First-principles data

Compound & Space group & Case & Theory & Calculated smallest valence-to-conduction band gap at the same k-point [eV] & lab value \\
\hline
Zr3Pt4Sb4 & I-42m & - & HISS & 1.990 & - \\
trigonal Ca3 Ga3 O14 Sb1 Si2 & P321 & ε_biax = +3% in the (0001) plane & DFT-r2SCAN & 4.257 & - \\
monoclinic Ga5 In1 N6 & P2/m & - & HSEsol & 1.804 & - \\
CaPb2Te3 & Immm & on the lattice of CaSn2Te3 & TASK & 2.091 & - \\
monoclinic Al2 Cd3 P4 & C2/c & fixed Ca3Al2P4 cell & PBEsol+D3(BJ) & 0.696 & - \\
anatase-type zirconium dioxide & I4_1/amd & - & GW (G0W0@PBE) & 5.887 & ZrO2 (monoclinic, P21/c): smallest direct gap = 5.3 eV (electron energy loss spectroscopy) \\
rhombohedral Cd4 Mg1 Se2 Te3 & R3m & - & DFT-HSE06 & 1.205 & - \\
HgN6 & P21/c & -1.5% biaxial strain in the (100) plane & HSE06+D3(BJ) & 3.711 & - \\